Experiment gives Mo3Pt (Pm-3n) a volume of 15.50 Å³/atom (diffraction).
Task: estimate the r2SCAN+rVV10 result for A15 Mo3Pt (#223).
Answer: V/N 15.4 Å3/atom

Task: estimate the LAK result for L12 Ni3Ge (Pm-3m).
Answer: V/N 11.6 Å3/atom

Q: What does rSCAN give for LiScS2 (#164)?
A: The calculated min. direct gap is 2.746 eV.

Q: What does r²SCAN give for PtNi5 (P-6m2) (on the lattice of CoNi5) (remark: doubtful: the result may have an error that comes from the set-up or the analysis)?
A: The lowest zone-center optical phonon frequency (negative if imaginary) is 45.90 1/cm.

Task: estimate the r²SCAN result for NiCuIn4 (P4/mmm) (on the lattice of NiAuIn4) (remark: without LO-TO splitting).
Answer: ω_max(Γ) 165 1/cm

Q: What does LDA (VWN) give for Ti2V2Ru (#166)?
A: The N(E) within ~0.2 eV of E_F is 1.226 states/eV per atom.

Task: estimate the r²SCAN result for In2GaP2Bi (#8) (remark: without LO-TO splitting).
Answer: ω_max(Γ) 340 1/cm

Q: What does r²SCAN give for KNaCdSn (#216)?
A: The ρ_calc is 4.507 g/cm³, the mean NN distance is 3.274 Å, the lattice parameter a is 7.560 Å and the mean distance d_avg of the 8 nearest atoms from the Cd site is 3.274 Å.

Q: What does HSE give for LaMoN3 (#40) (on the lattice of YMoN3)?
A: The calculated min. direct gap is 2.314 eV.

Task: estimate the r2SCANh+SOC result for KAg2YCl6 (R-3).
Answer: calculated band gap 4.58 eV

Q: What does GGA-PBEsol give for GaAl2N3 (#44) (-2% biaxial strain in the (001) plane) (remark: without LO-TO splitting)?
A: The ω_max(Γ) is 735 1/cm.

Q: What does GGA-PBEsol give for CaMgZn2Al (#119) (+0.75% biaxial strain in the (001) plane)?
A: The V/N is 20.4 Å3/atom.